First-principles data

GdFe4As2 in No. 136; PBE+U; largest on-site spin moment: 6.970 μ_B
BaMnPBi in No. 139; r²SCAN; largest on-site spin moment: 3.873 μ_B
Mg2Mn2Ta2O9 in No. 165; r²SCAN; largest on-site spin moment: 4.520 μ_B
rhombohedral BiFeO3 in R3c, +2.4% biaxial strain in the (0001) plane; PBE; largest on-site spin moment: 3.667 μ_B; vs expt.: unstrained BiFeO3 (rhombohedrally distorted perovskite, R3c): ordered moment = 4.11 μB (single crystal, for Fe)
TiWCN in No. 156, -3% uniaxial strain parallel to [0001]; HSE06; largest on-site spin moment: 0.772 μ_B
Na8VP4 in No. 227; PBE; largest on-site spin moment: 0.910 μ_B
CeTe3, sheet, +1% biaxial strain in its plane; r2SCAN+rVV10; largest on-site spin moment: 0.835 μ_B
GdAlO3 in No. 156, using the GdScO3 cell parameters; LDA; largest on-site spin moment: 6.766 μ_B; vs expt.: unstrained GdAlO3 (Pnma): ordered moment = 6.1 μB (for Gd, below 0.83 of the Néel temperature, neutron diffraction)
Cs2NaCoF6 in Fm-3m, -1.5% uniaxial strain along [111]; HSE06; largest on-site spin moment: 3.287 μ_B
CaMnO2 in No. 12; BLYP; largest on-site spin moment: 4.509 μ_B
CoAl2O4 spinel, +2.4% biaxial strain parallel to (001); PBEsol; largest on-site spin moment: 2.327 μ_B; strain energy: 8.691 meV atom⁻¹; mean in-plane stress (negative in compression): 6.075 GPa; vs expt.: unstrained CoAl2O4 (spinel, Fd-3m): ordered moment = 1.9 μB (for Co, 3 K, neutron powder diffraction)
PbFe2TiO6 in No. 146; PBE; largest on-site spin moment: 3.893 μ_B